Sc7V [P-6m2] | PET-OMat-S (machine-learned potential) | bulk modulus: 55 GPa
CuPt-ordered GaAlAs2 [R3m] | GGA-PBE | bulk modulus: 64 GPa
wurtzite gallium antimonide [P63mc] | GGA-PBE | bulk modulus: 45 GPa; vs experiment: GaSb (F-43m): bulk modulus 56.5 GPa
Cd5Zn3S8 [Cm] | Stillinger-Weber (force field) | bulk modulus: 66 GPa
Cd3SSeTe [P3m1] | PW91 | bulk modulus: 46 GPa
hcp Al [P63/mmc] | PET-OMAD-S (machine-learned potential) | bulk modulus: 78 GPa; vs experiment: Al (fcc, Fm-3m): bulk modulus 72 GPa (isothermal)
Ni2RuFe2 [R-3m] | MACE-MPA-0 (machine-learned potential) | bulk modulus: 170 GPa
AlSc3N4 [R-3m] | r²SCAN | bulk modulus: 224 GPa
Ag2GeO3 (silver metagermanate) [Cmc21] | MACE-MPA-0 (machine-learned potential) | bulk modulus: 60 GPa
NbSi2 (niobium disilicide) [P6222], same cell size and shape as MoSi2 | GGA-PBEsol | bulk modulus: 262 GPa; vs experiment: unstrained NbSi2 (P6222): bulk modulus 191.5 GPa (single crystal, resonant ultrasound spectroscopy)
B2 RhIn | PET-OMat-S (machine-learned potential) | bulk modulus: 143 GPa
InN (indium nitride) | PBE+SOC | bulk modulus: 110 GPa; vs experiment: bulk modulus 126 GPa (wurtzite)
Cd5ZnS3Se3 [P3m1] | GGA-PBEsol | bulk modulus: 58 GPa
PbGe7 [P3m1] | GFN1-xTB (tight binding) | bulk modulus: 62 GPa
ScN (scandium nitride) [F-43m], same cell size and shape as InN | PET-OMAD-S (machine-learned potential) | bulk modulus: 100 GPa; vs experiment: ScN (Fm-3m): bulk modulus 221 GPa (powder, synchrotron XRD in a diamond anvil cell to 53.9 GPa)
GaTlPAs [R3m] | PET-OMAD-S (machine-learned potential) | bulk modulus: 58 GPa
Ga3InSe3S [P3m1] | PET-MAD-S 1.6+D3(BJ) (machine-learned potential) | bulk modulus: 33 GPa
NbBiLi2O6 [P4/m] | SevenNet-l3i5 (machine-learned potential) | bulk modulus: 115 GPa
Lu2InGaO6 [R3] | GGA-PBEsol | bulk modulus: 170 GPa
B2 TiCo [Pm-3m] | GGA-PBE (remark: doubtful) | bulk modulus: 178 GPa; vs experiment: bulk modulus 154 GPa
SrBaF4 [R-3m] | GGA-PBEsol | bulk modulus: 68 GPa
TiTa3Si4 [Pm-3m] | PET-OMat-S (machine-learned potential) | bulk modulus: 141 GPa
CoPtFe [P3m1] | EAM (force field) | bulk modulus: 177 GPa
FeGa4 [Im-3m] | PET-OMat-S (machine-learned potential) | bulk modulus: 88 GPa